DFT results

Q: What does rSCAN give for HfSb2 in P4/nmm, #129 (remark: doubtful: it includes the strain energy of another functional's geometry)?
A: The E_form is -0.41 eV atom⁻¹.

Task: estimate the PET-OMat-S (machine-learned potential) result for Ga2NiPt2Ti in Amm2, #38.
Answer: bulk modulus 161 GPa

Q: What does r2SCAN meta-GGA give for AgCu2Ir2Nb2Ru in Pmmm, #47 (superlattice, 1/1 stacking)?
A: The electronic DOS in a window of about ±0.4 eV centered on the Fermi energy is 0.588 states/eV per atom.

Q: What does r2SCAN meta-GGA give for CdMgSe2 in C2/m, #12?
A: The E_form is -1.04 eV atom⁻¹.

Task: estimate the MVS result for AgCeGe in P6_3mc, #186 (remark: doubtful: the cells may be in different spin or electronic states, so their differences needn't come from the stated change).
Answer: max. atomic spin moment m_s 0.978 Bohr magnetons
Experiment gives it an ordered moment of 1.6 μB (for Ce, neutron powder diffraction).

Task: estimate the PET-OMat-S (machine-learned potential) result for Y2FeAg in P4/mmm.
Answer: average volume per atom 21.3 Å^3/atom

Q: What does HSE06 hybrid DFT give for CsNiS2 in R-3m, #166?
A: The magnetic moment is 0.25 Bohr magnetons per atom.

Q: What does r2SCAN meta-GGA give for wurtzite AlN?
A: The bulk modulus is 210 GPa.
Measurements on it find a bulk modulus of 210 GPa (wurtzite, 300 K).

Task: estimate the HSE06+D3(BJ) result for Zr2TiSnS2Se6 in Cm (2 + 2 superlattice).
Answer: calculated E_g 0.26 eV

Q: What does MACE-MPA-0 (machine-learned potential) give for Ce2Au2SiGe in P3m1 (1 + 1 superlattice)?
A: The Hill shear modulus is 39.63 GPa, the E_VRH is 100.8 GPa, the maximum phonon frequency at Γ (simulation cell) is 268.9 1/cm, the Poisson's ratio (Voigt–Reuss–Hill average) is 0.271, the isotropic aggregate V_P is 3.636 km/s and the polycrystalline transverse sound velocity is 2.038 km/s.

Task: estimate the DFT (PBEsol) result for CoIrSi in P4/nmm, #129.
Answer: average volume per atom 12.1 Å^3/atom

Q: What does r2SCAN-L give for SnAu in P6/mmm (3 + 3 superlattice)?
A: The electronic DOS in a window of about ±0.4 eV centered on the Fermi energy is 0.446 states/eV per atom.

Task: estimate the optPBE-vdW result for GeMg2N4Si in I-4, #82 (remark: doubtful).
Answer: m_h* (harmonic average over directions) 1.405 m₀

Q: What does PET-MAD-S 1.6 (machine-learned potential) give for TaTeS3 in Ama2?
A: The average volume per atom is 27.7 Å^3/atom.

Task: estimate the BLYP result for CdPbZr6 in P4/mmm, #123 (superlattice, 1/1 stacking).
Answer: calculated E_g 0.00 eV

Q: What does r2SCAN meta-GGA give for a free-standing 2D crystal of Sc2Se3 (remark: doubtful: it includes the strain energy of another functional's geometry)?
A: The E_form is -1.90 eV atom⁻¹.

Q: What does DFT (PBEsol) give for Co2GaMo in I4/mmm, #139?
A: The electronic DOS in a window of about ±0.4 eV centered on the Fermi energy is 0.974 states/eV per atom, the spin polarisation in the vicinity of the Fermi level is 6.44 % and the max. atomic spin moment m_s is 0.163 Bohr magnetons.

Task: estimate the PBEsol+DMFT result for CTi2 in I4_1/amd, #141.
Answer: largest lasting magnetic moment of any d shell in the paramagnetic regime 0.082 Bohr magnetons, largest unscreened (instantaneous) d-shell local moment 1.568 Bohr magnetons and mass enhancement m*/m 1.186

Task: estimate the MACE-MPA-0 (machine-learned potential) result for Cu3Li2Ni3 in R-3m, #166 (superlattice, 1/1 stacking).
Answer: bulk modulus 111 GPa

Task: estimate the r2SCAN meta-GGA result for Cd3Co2Mg4Zn3 in R-3m, #166 (superlattice, 1/1 stacking).
Answer: magnetic moment 0.27 Bohr magnetons per atom

Task: estimate the r2SCAN meta-GGA result for BCSc6 in P2/m, #10 (superlattice, 1/1 stacking) (remark: doubtful: the average over energy may be far from the value at the Fermi level itself, and can even change the other way).
Answer: electronic DOS in a window of about ±0.4 eV centered on the Fermi energy 1.083 states/eV per atom

Q: What does SOGGA give for Br3CsMn in P6_3/mmc, #194 (remark: not the ground state)?
A: The average volume per atom is 31.1 Å^3/atom.
Experimentally, it has a volume of 32.76 Å³/atom (diffraction).

Q: What does HSE06 hybrid DFT give for AlB2-type B2Nb in P6/mmm, #191?
A: The elastic stiffness coefficient c33 is 481.0 GPa, the elastic stiffness coefficient c44 is 231.1 GPa, the Poisson's ratio (Voigt–Reuss–Hill average) is 0.211, the isotropic aggregate V_P is 9.335 km/s, the polycrystalline transverse sound velocity is 5.652 km/s and the Debye temperature from elastic wave velocities is 890.5 K.
Experimentally, B2Nb (P6/mmm) has a Debye temperature of 617 K (calorimetric, low temperature, acoustic modes only convention, low-temperature heat capacity).

Task: estimate the r2SCAN meta-GGA result for SSb3Te in P2/m, #10 (superlattice, 1/1 stacking).
Answer: average volume per atom 29.8 Å^3/atom

Task: estimate the DFT (PBEsol) result for CuPtSc3 in P2/m, #10 (superlattice, 1/1 stacking).
Answer: bulk modulus 95 GPa

Q: What does MACE-MPA-0 (machine-learned potential) give for Cu2Ga2HfZr in P-3m1, #164 (superlattice, 1/1 stacking)?
A: The E_form is -0.43 eV atom⁻¹.

Task: estimate the rev-vdW-DF2 result for AgC4CuN6 in C2/m, #12 (superlattice, 1/1 stacking) (remark: doubtful: two programs disagree under rev-vdW-DF2).
Answer: average volume per atom 13.7 Å^3/atom

Task: estimate the r2SCAN meta-GGA result for GeLaRu in P4/nmm, #129.
Answer: elastic stiffness coefficient c33 81.73 GPa, elastic stiffness coefficient c44 19.51 GPa, Poisson's ratio (Voigt–Reuss–Hill average) 0.282, isotropic aggregate V_P 3.961 km/s, polycrystalline transverse sound velocity 2.182 km/s and Debye temperature from elastic wave velocities 257.5 K

Task: estimate the PET-MAD-S 1.6 (machine-learned potential) result for AsBiGaIn in Pmm2, #25 (superlattice, 1/1 stacking).
Answer: Hill shear modulus 24.24 GPa, E_VRH 61.98 GPa, maximum phonon frequency at Γ (simulation cell) 216.4 1/cm, Poisson's ratio (Voigt–Reuss–Hill average) 0.278, isotropic aggregate V_P 3.497 km/s and polycrystalline transverse sound velocity 1.938 km/s

Q: What does DFT-LDA give for AuNiSn4 in P4/mmm, #123?
A: The calculated E_g is 0.00 eV.

Q: What does HSE06 hybrid DFT give for CaSb2Ti in R-3m, #166 (remark: doubtful: it includes the strain energy of another functional's geometry)?
A: The E_form is -0.76 eV atom⁻¹.

Q: What does DFT (PBEsol) give for CrCu2In in Fm-3m, #225?
A: The average volume per atom is 14.3 Å^3/atom.